Simulation summary

## (110) RuIrNiCu surface in Pmm2, t_film = 8.7 Å
DFT (PBE) results
workfunction: 5.10 eV

## (11-20) Cd2PCl surface in P3m1, t_film = 6.5 Å
DFT (PBEsol) results
conduction band minimum below the vacuum level: 4.27 eV

## Ti3Nb3Al2C4 in P-3m1
SevenNet-l3i5 (machine-learned potential) results
elastic stiffness coefficient c44: 78.61 GPa
Poisson's ratio ν_H in the Hill approximation: 0.288

## (110) Ta2ReRu surface in Fm-3m, t_film = 9.0 Å
DFT (PBEsol) results
near-Fermi-level density of states (DOS, window half-width ≈ 0.2 eV): 0.703 states/eV per atom

## tungsten disulfide in P63/mmc, isolated sheet, 1-layer
DFT (LDA) results
remark: doubtful: it includes the strain energy of another functional's geometry
ΔH_f: -1.00 eV per atom

## nickel selenide in P4/nmm, isolated sheet, 3 ML
PBE+D3(BJ) results
workfunction: 4.82 eV

## In4AlGaP3As3 in Cm
B3LYP results
computed E_g: 1.37 eV

## K2TaNbO6 in Fm-3m, substitutional barium on the potassium site, substitution level 1/8
DFT (r2SCAN) results
computed widest band gap in the vicinity of the Fermi level: 2.348 eV
computed HOMO-LUMO energy gap ΔE_HL: 0.000 eV
observed: undoped KTa0.5Nb0.5O3 (alloy): band gap = 3.6 eV

## BaHfN2 in R3m, (11-20) surface, 3.6 Å film
hybrid DFT (HSE06) results
computed direct band gap: 1.873 eV
observed: bulk BaHfN2 (P4/nmm): smallest direct gap = 2.18 eV (298 K, diffuse reflectance)

## (100) TiNiGeSi surface in Pmn21, t_film = 7.7 Å
DFT (PBE) results
near-Fermi-level density of states (DOS, window half-width ≈ 0.2 eV): 0.571 states/eV per atom

## Mn2CoNi in P4/mmm
DFT (LDA) results
remark: doubtful: it includes the strain energy of another functional's geometry
ΔH_f: 0.21 eV per atom

## SrCa3 in Pm-3m
MACE-MPA-0 (machine-learned potential) results
isotropic shear modulus μ (Hill approximation): 6.75 GPa
aggregate Young's modulus Y (VRH): 17.73 GPa
alloy formation energy referenced to the Fm-3m phases of strontium and calcium: 12.36 meV per atom
Poisson's ratio ν_H in the Hill approximation: 0.313
longitudinal wave speed c_L in a polycrystal: 3.611 km/s
polycrystalline shear wave velocity: 1.886 km/s

## Hf2SnS6 in C2/m, isolated sheet, 2 ML
PW91 results
harmonic mean of the directional hole effective masses: 0.378 mₑ

## Mg4GeSiO8 in P3m1, neutral missing magnesium atom (site 2 of 2), 28-atom simulation cell
DFT (r2SCAN) results
mean radial displacement of the defect's first coordination shell (positive outward): 0.072 Å
largest displacement of a host atom: 0.082 Å

## ReSTe in F-43m
hybrid DFT (HSE06) results
computed direct band gap: 1.124 eV

## stishovite (SiO2) in P42/mnm, (110) surface, 5.9 Å film
PBE+D3(BJ) results
ionization potential (IP): 8.26 eV
observed: SiO2 (amorphous): ionisation energy = 9.4 eV

## (010) CoAgCu3 surface in Imm2, t_film = 5.4 Å
SevenNet-l3i5 (machine-learned potential) results
surface energy γ: 1.51 J/m2

## Sn5SiC6 in P31m
SevenNet-l3i5 (machine-learned potential) results
isotropic shear modulus μ (Hill approximation): 76.42 GPa
aggregate Young's modulus Y (VRH): 189.3 GPa
ω_max(Γ) of the simulation cell: 696.2 cm⁻¹
excess enthalpy over a mechanical mixture of P63mc SiC and P63mc SnC: 47.68 meV per atom

## γ-gallium selenide in R3m, neutral selenium on the gallium site (site 2 of 2), 28-atom cell, Se-rich growth conditions
SevenNet-0+D3(BJ) (machine-learned potential) results
formation energy E_f: 0.58 eV

## β-AlGaO3 in C2/m
DFT (PBE) results
mean bond length at the Ga site for 4-fold coordination: 1.993 Å
mean bond length at the Al site for 4-fold coordination: 1.787 Å

## In2PAs in I-42d
DFT (PBEsol) results
isotropic shear modulus μ (Hill approximation): 29.81 GPa
aggregate Young's modulus Y (VRH): 77.13 GPa
elastic stiffness coefficient c11: 88.13 GPa
elastic stiffness coefficient c12: 49.26 GPa
elastic stiffness coefficient c13: 49.42 GPa
elastic stiffness coefficient c33: 88.05 GPa

## PdCo2S4 in Fd-3m
PET-OMat-S (machine-learned potential) results
mean atomic volume: 15.7 Å3/atom

## MgZnIn4S8 in F-43m
DFT (PBE) results
mean electronic dielectric constant ε_∞: 6.818
n_∞ (orientational average): 2.611
refractive index difference n_e − n_o: 0.000

## Y2Sc2AlN5 in Cm
LAK results
remark: doubtful: it includes the strain energy of another functional's geometry
ΔH_f: -1.67 eV per atom

## WMoSe4 in P-6m2, substitutional niobium on the molybdenum site, substitution level 1/4
hybrid DFT (HSE06) results
remark: doubtful
total spin magnetic moment of the cell: 0.500 Bohr magnetons
largest local magnetic moment (spin contribution): 0.126 Bohr magnetons

## VSnS2Se2 in Pm
DFT (LDA) results
near-Fermi-level density of states (DOS, window half-width ≈ 0.2 eV): 0.509 states/eV per atom
spin polarization near the Fermi level: 18.99 %
largest local magnetic moment (spin contribution): 0.534 Bohr magnetons

## Si3CGe2 in Cm, neutral germanium on the silicon site (next to 1 C), 30-atom simulation cell
DFT (PBE) results
near-Fermi-level density of states (DOS, window half-width ≈ 0.4 eV): 0.095 states/eV per atom

## nickel disilicide in Fm-3m
PET-MAD-S 1.6 (machine-learned potential) results
mean atomic volume: 12.9 Å3/atom
observed: volume = 13.17 Å³/atom (diffraction)

## (001) C54 titanium disilicide surface in Fddd, t_film = 10.7 Å
DFT (PBE) results
near-Fermi-level density of states (DOS, window half-width ≈ 0.2 eV): 0.587 states/eV per atom

## CaInAl2As in P3m1, Pb substituting for Al (4-fold site), 1 in 12
DFT (LDA) results
near-Fermi-level density of states (DOS, window half-width ≈ 0.4 eV): 0.398 states/eV per atom

## InAlSe2, sheet
DFT (PBEsol) results
ionization potential (IP): 5.32 eV

## (110) c-boron nitride surface, t_film = 3.8 Å
DFT (PBEsol) results
average distance from each atom to its closest neighbor: 1.483 Å
slab thickness between the outermost nuclei: 2.611 Å
separation of the closest pair of atoms: 1.452 Å